Simulation summary

1. rutile magnesium difluoride: PET-MAD-S 1.6+D3(BJ) (machine-learned potential) volume 10.7 Å³/atom; vs measured: volume 10.87 Å³/atom (diffraction)
2. chalcopyrite zinc germanium diarsenide, [001] axis strained uniaxially by +0.5%: PBE lowest optical phonon at the zone centre (negative if imaginary) 66.33 cm⁻¹
3. Sn2Hf2TeS3Se4, 2D slab, biaxial strain ε_∥ = -1%: PBEsol energy relative to the unstrained cell 1.935 meV/atom, mean in-plane stress, positive in tension -0.787 N/m
4. OsNi3 [#139]: SevenNet-l3i5 (machine-learned potential) (remark: without LO-TO splitting) top optical phonon 308 cm-1
5. VGaS4 [#63], +0.8% isotropic strain within the (001) plane: PBEsol volume 20.5 Å³/atom
6. NiAs-type BaO [P63/mmc], +1% biaxial strain in the (0001) plane, other dimensions held: PBE+SOC energy relative to the unstrained cell 2.276 meV/atom, mean in-plane stress, positive in tension 1.704 GPa
7. In3Lu [#221]: CHGNet 0.3.0 (machine-learned potential) bulk modulus 58 GPa
8. NiCoFe [#156], [0001], [1-100] shear strain component = +1.2%: PBE density of states within about 0.2 eV of the Fermi level 1.236 states/eV per atom, mean Fermi velocity 2.424 10⁵ m/s, spin polarisation near the Fermi level -72.54 %, largest spin moment on one atom 2.497 μB, energy relative to the unstrained cell 0.118 meV/atom, shear stress 0.268 GPa